Simulation summary

At the PBEsol level, HgZnS2 [P3m1] shows a volume of 22 Å³/atom.
At the PBE level, LaYAl2O6 [I-42m] (at p = 1.5 GPa) shows a volume of 11 Å³/atom.
According to PBE+D3(BJ), Bi3AsSe2S [Cm] (at 8 GPa) has a density of states within about 0.2 eV of the Fermi level of 0.486 states/eV per atom.
According to rVV10, CdI2-type MgCl2 (remark: without LO-TO splitting) has a highest zone-center phonon frequency of 333 cm-1.
At the PET-OMAD-S (machine-learned potential) level, Hf2Ti2C3N [R-3m] (-3% uniaxial strain along [0001]) shows an energy relative to the unstrained cell of 12.56 meV/atom and a uniaxial stress, positive in tension of -12.20 GPa.
At the PBE+U level, AgNiPO4 [Pnma] shows a lattice constant a of 8.997 Å, a lattice constant b of 6.809 Å and a lattice constant c of 5.193 Å.
At the PBEsol level, Zr2TiNiSi4 [Pm] (-2% (010) biaxial strain) shows a lattice constant a of 4.957 Å, a lattice constant b of 3.737 Å, a lattice constant c of 6.691 Å, a density of 5.466 g/cm³, a mean distance to the nearest neighbour of 2.420 Å and a shortest distance from Ti to its first shell of neighbours of 2.518 Å.
At the PBEsol level, cubic MoC [Fm-3m] (fixed NbC cell) shows a mean distance to the nearest neighbour of 2.224 Å and a mean distance from the Mo site to its 6 nearest neighbours of 2.224 Å.
According to PBE, Tl [P63/mmc] has a resistivity times mean free path, ρλ (along c) of 9.202 10⁻¹⁶ Ω m².
According to PBEsol, Ca3In2As4 [Pnnm] (-3% (010) biaxial strain) has a longest distance from As to its first shell of neighbours of 3.194 Å and a strain normal to the (010) plane of 1.889 %.
According to PET-OMat-S (machine-learned potential), C11b FeAl2 (remark: without LO-TO splitting) has a highest zone-center phonon frequency of 459 cm-1.
According to PBEsol, NaLaHf2O6 [P4/mmm] (at 6 GPa) has a calculated smallest direct gap of 3.805 eV.
At the PBE level, HfWSiPd [Pmmm] shows a density of states within about 0.2 eV of the Fermi level of 0.560 states/eV per atom.
According to PBE, Ga3SbPAs [P3m1] has a volume of 25 Å³/atom.
According to GFN1-xTB (tight binding), GeSi3 [Pmc21] (+4.5% shear strain between [001] and [100]) (remark: without LO-TO splitting) has a highest zone-center phonon frequency of 437 cm-1. In the lab, Si0.75Ge0.25 (diamond-type random alloy, Fd-3m) shows a highest zone-centre phonon of 502 cm⁻¹ (film, 300 K, Raman scattering).
According to LDA, HfTaC2 [C2/m] (C2/m order) (remark: doubtful: it includes the strain energy of another functional's geometry) has an energy relative to the Cm order of 3.833 meV/atom.
According to PBE, fluorite-type SnO2 [Fm-3m] has a formation energy of -1.4 eV/atom. Measurements on SnO2 (tetragonal, P42/mnm) find a formation enthalpy of -580.7 kJ/mol (298 K).
At the vdW-DF-cx level, CoNi3SiGe3 [Pm] (remark: doubtful: it includes the strain energy of another functional's geometry) shows a formation energy of -0.3 eV/atom.
At the MACE-MPA-0 (machine-learned potential) level, GeCO4 [P4/nbm] shows a volume of 8 Å³/atom.
According to LDA, Ti2O3 [R-3c] has a lattice constant a of 4.992 Å, a lattice constant c of 13.76 Å, a density of 4.822 g/cm³ and a mean distance to the nearest neighbour of 1.979 Å. Experimentally, it has a = 5.16, c = 13.57 Å and a density of 4.49 g/cm³ (corundum).
At the optB88-vdW level, h-BN shows a volume of 9 Å³/atom. In experiments on it, the volume is 9.04 Å³/atom (diffraction).
According to LDA, In2Te3 [Cc] has a volume of 34 Å³/atom. In experiments on In2Te3 (F-43m), the volume is 35.18 Å³/atom (diffraction).
According to r2SCAN, lacunar spinel Mo4GaSe8 (remark: doubtful: it includes the strain energy of another functional's geometry) has a formation energy of -0.7 eV/atom.
According to PBEsol, InAlN2 [P3m1] has an elastic Debye temperature of 528.5 K.